DFT results

TaSeS (P2/m) | r2SCAN+rVV10 | average volume per atom 21.1 Å3/atom
NiAs-type IrSn (P63/mmc), at 6 GPa | r2SCAN | minimum optical phonon frequency ω_min at the Γ point (imaginary modes negative) 112.4 cm⁻¹
Cu2ZnHfSe4 (copper zinc hafnium selenide) (I-42m) | r2SCAN+SOC | average volume per atom 22.9 Å3/atom
ZrSn2S2Se4 (P3m1) | HSE06 | calculated direct gap Eg,dir 1.685 eV
TiNb2CN2 (P3m1) | BEEF-vdW | spin polarization ratio near the Fermi energy 22.14 % | maximum local spin moment 0.425 μB
Ag2AlBS4 (I-4), +1.5% biaxial strain parallel to (001), zero out-of-plane strain | PBEsol0 | calculated bandgap energy 3.70 eV
kesterite Cu2CdGeS4 | HSE06 | calculated bandgap energy 1.68 eV; vs measured: Cu2CdGeS4 (orthorhombic wurtzite-like, Pmn21): band gap = 2.05 eV (quoted from earlier experiment)
intermetallic Ti3Zn2Al (Cmmm) | r2SCAN | DOS within ~0.2 eV of EF 0.920 states/eV per atom
CsTlCu2Br3Cl (P1), -2.4% biaxial strain parallel to (001) | r2SCAN | minimum optical phonon frequency ω_min at the Γ point (imaginary modes negative) 17.80 cm⁻¹ | ⟨ε∞⟩ 3.484 | isotropically averaged refractive index n(λ → ∞) 1.867
Ta2W2Ru (I4/mmm) | PBEsol (remark: without LO-TO splitting) | highest optical phonon frequency at Γ 204 cm⁻¹
In2AlGaB2P6 (P1) | r2SCAN+rVV10 | effective mass of electrons 0.35 m₀
MgZn3O4 (magnesium zinc oxide) (Pmmm) | SCAN0 | calculated bandgap energy 4.23 eV; vs measured: MgZn3O4 (alloy, P63mc): band gap = 3.83 eV (film, optical absorption)
intermetallic TiNb6Ga (Amm2) | r2SCAN+SOC | heat of formation -0.11 eV atom⁻¹
ZrWSe2Te2 (P3m1) | optB88-vdW | compression modulus 32 GPa
intermetallic LiRh2Sn (Fm-3m) | HSE06 | calculated bandgap energy 0.00 eV
MgZnSe2 (magnesium zinc selenide) (P-4m2), superlattice with 2/2 periodicity | r2SCAN | calculated bandgap energy 2.46 eV
Zr2VCrGe2 (Immm) | PBEsol | average volume per atom 16.1 Å3/atom
YTl2BiSe2S2 (P2/m) | SevenNet-0 (machine-learned potential) | Voigt–Reuss–Hill shear modulus 15.34 GPa | Hill-averaged Young's modulus 40.58 GPa | maximum zone-centre vibrational frequency of the computational cell 224.3 cm⁻¹ | ΔE_mix vs. P2/m YTl2BiS4 and P2/m YTl2BiSe4 -1.727 meV per atom | νH 0.323 | polycrystalline P-wave velocity 2.956 km s⁻¹
zinc-blende ZnSe, +2% biaxial strain parallel to (110), zero out-of-plane strain | TM | strain energy 7.241 meV per atom | mean in-plane stress (negative in compression) 2.736 GPa
intermetallic V2MoMn (F-43m) | HSE06 (remark: without LO-TO splitting) | highest optical phonon frequency at Γ 327 cm⁻¹
BaLaZn2Si2 (P-3m1) | r2SCAN | DOS within ~0.2 eV of EF 0.529 states/eV per atom
YMoN3 (Pmc21) | r2SCAN+SOC | mh* (harmonic average over directions) 1.140 m₀
BaSr3Ni4Si4 (I4mm), at 1 GPa | r2SCAN+SOC | DOS within ~0.4 eV of EF 0.638 states/eV per atom
CuTl2PSe2 (I-4m2) | r2SCAN | average volume per atom 26.4 Å3/atom
CsHSe (P21/m) | LDA | minimum optical phonon frequency ω_min at the Γ point (imaginary modes negative) -180.8 cm⁻¹
InTeS (Cmcm), P = 4.5 GPa | PBEsol (remark: doubtful: the k-mesh, or the interpolation on it, may be too coarse) | lattice parameter along the a axis 3.802 Å | unit-cell parameter b 13.27 Å | c 5.617 Å | nearest-neighbor distance averaged over all atoms 2.640 Å | shortest Te–neighbor distance in the first coordination shell 2.818 Å | longest Te bond length in the first coordination shell 2.934 Å
GaAl2As2Sb (I-4m2) | PBEsol | mh* (harmonic average over directions) 0.153 m₀ | Voigt–Reuss–Hill shear modulus 35.54 GPa | Hill-averaged Young's modulus 89.90 GPa | c11 118.2 GPa | c12 25.27 GPa
Bi2ScAlO6 (R3), +1.5% biaxial strain in the (0001) plane | r2SCAN | minimum optical phonon frequency ω_min at the Γ point (imaginary modes negative) 69.01 cm⁻¹ | ⟨ε∞⟩ 5.404 | isotropically averaged refractive index n(λ → ∞) 2.325 | optical birefringence (extraordinary minus ordinary) -0.069
ZrNbAs (I4/mmm), -1.6% biaxial strain in the (001) plane | TM | DOS within ~0.2 eV of EF 0.524 states/eV per atom | mean in-plane stress (negative in compression) -4.846 GPa
ScAgIn2 (Fm-3m) | HSE06 | calculated bandgap energy 0.00 eV
Cd4S3Te (Pmn2_1) | r2SCAN+D4 | effective mass of electrons 0.14 m₀
La4O4TeS (Cmmm) | HSE06 | compression modulus 74 GPa